First-principles data

SOGGA run on CoSn (P63/mmc) finished: mean density of states in a window of roughly ±0.2 eV centred on EF = 0.975 states/eV per atom, mean Fermi speed = 3.197 10⁵ m/s
DFT-PBEsol run on PtRh2Sc (P4/mmm) finished: direction-averaged ρλ = 7.194 10⁻¹⁶ Ω m², ab-plane ρ × λ = 7.209 10⁻¹⁶ Ω m², ρλ figure of merit for c-axis transport = 7.165 10⁻¹⁶ Ω m², Poisson's ratio (Voigt–Reuss–Hill average) = 0.278, isotropic aggregate VP = 5.446 km/s, polycrystalline shear wave velocity = 3.020 km/s
DFT-HSE06 run on K3Cu3P2 (R-3m) finished: mean atomic volume = 23.9 Å3/atom [measured: volume 23.53 Å³/atom (diffraction)]
DFT-r2SCAN run on NbTa2W2 (I4mm) finished: density = 16.04 g/cc, average nearest-neighbour interatomic distance = 2.780 angstrom, a = 3.238 angstrom, cell parameter along the c axis = 16.24 angstrom, ⟨dNN⟩ (Nb site, 8-fold coordination) = 2.824 angstrom